{"formula": "VSnS4", "sg": "P3m1", "case": "-1.5% biaxial strain in the (0001) plane", "xc": "DFT (LDA)", "maximum site-projected spin moment [μ_B]": 1.237}
{"formula": "Al3IrRu4Ti2", "sg": "P4mm", "case": "-1.6% biaxial strain in the (001) plane", "xc": "DFT (PBEsol)", "density of states within about 0.2 eV of the Fermi energy [states/eV per atom]": 0.453, "E_strained − E_unstrained [meV per atom]": 10.14, "average of the two in-plane principal stresses (tension taken as positive) [GPa]": -7.316}
{"formula": "BiGe2InTe5", "sg": "R3m", "xc": "rev-vdW-DF2", "density of states within about 0.2 eV of the Fermi energy [states/eV per atom]": 0.255}
{"formula": "O3SbTl", "sg": "R-3", "xc": "LAK", "mean atomic volume [Å³ per atom]": 18.6, "measured": "O3SbTl (P6322): volume = 17.40 Å³/atom (diffraction)"}